CuO₂Zn (space group P-4m2) was studied in DFT (PBE), where its net spin moment equals 0.22 μ_B/atom.
Within DFT (LDA), Fe (space group Im-3m) (spins ferromagnetic) is found to have a net spin moment of 1.95 μ_B/atom. As measured, Fe (Im-3m) has a saturation moment per atom of 2.22 μB (magnetization).
Within DFT (PBEsol), Ni3Cu4 (space group I4/mmm) (at 16 GPa) is found to have a net spin moment of 0.10 μ_B/atom.
Within PBE+U, BaGd₂O₉Ta₂ (space group Aea2) is found to have a net spin moment of 0.00 μ_B/atom.
B₄MnV (space group Pmmm) (+2.4% biaxial strain in the (100) plane, other dimensions held) was studied in DFT (PBE), where its net spin moment equals 0.30 μ_B/atom.
NaFeMnO4 (space group Imma) was studied in DFT (r2SCAN), where its net spin moment equals 0.29 μ_B/atom.
Mn₂NiZn (space group P4/mmm) was studied in AM05, where its net spin moment equals 1.78 μ_B/atom.
Within WC, Mn₃Na₂NbO₈ (space group R-3m) (remark: not the ground state) is found to have a net spin moment of 0.84 μ_B/atom.
Sb₂SrV (space group I4/mmm) was studied in DFT (PBE) (remark: not the ground state), where its net spin moment equals 0.17 μ_B/atom.
Al₂FeLa₃O₉ (space group P4/mmm) was studied in DFT (LDA), where its net spin moment equals 0.21 μ_B/atom.
Within vdW-DF-cx, Cl₂F₄K₂Re (space group P4/mmm) (at 6 GPa) is found to have a net spin moment of 0.28 μ_B/atom.
CoCrF₅ (space group Cmcm) was studied in DFT (r2SCAN), where its net spin moment equals 0.86 μ_B/atom.
F₁₀Fe₂MgZn (space group C2) was studied in WC (remark: not the ground state), where its net spin moment equals 0.71 μ_B/atom.
Within DFT (PBEsol), Cu2FeSSe2 (space group P3m1) (-1% uniaxial strain along [11-20]) is found to have a net spin moment of 0.30 μ_B/atom.
Within WC, Co₂O₆PbZr (space group P4/mmm) (remark: doubtful) is found to have a net spin moment of 0.00 μ_B/atom.
FeO₃Y (space group R-3c) was studied in DFT (PBE), where its net spin moment equals 0.58 μ_B/atom.
hcp Co (space group P6₃/mmc) was studied in TPSS, where its net spin moment equals 1.66 μ_B/atom. As measured, it has a saturation moment per atom of 1.72 μB (from saturation magnetisation).
Co₃FeMnPt₃ (space group P4mm) was studied in DFT (r2SCAN), where its net spin moment equals 1.72 μ_B/atom.
Within DFT (PBEsol), O₄RuTi (space group P2₁/c) (at 2.5 GPa) is found to have a net spin moment of 0.07 μ_B/atom.
Within DFT (PBEsol), FeO₆Pb₂Ta (space group P4/mmm) is found to have a net spin moment of 0.41 μ_B/atom.
Within DFT (PBEsol), CoO₂Zn (space group P3m1) (remark: not the ground state) is found to have a net spin moment of 0.73 μ_B/atom.
Within DFT (PBE), MoN₂V (space group P4/mmm) (at 6 GPa) (remark: doubtful) is found to have a net spin moment of 0.08 μ_B/atom.
Within DFT (r2SCAN), CoPd2Pt (space group P2/m) (on the lattice of CoPd2Ni) is found to have a net spin moment of 0.74 μ_B/atom.
B20 MnSi (+1.6% uniaxial strain along [111], other dimensions held) was studied in DFT (r2SCAN) (remark: doubtful: the run may have ended in a false, metastable or unconverged electronic or spin state), where its net spin moment equals 0.97 μ_B/atom. Experimentally, unstrained MnSi (cubic B20, P213) has a saturation moment per atom of 0.2 μB (single crystal, SQUID magnetometry).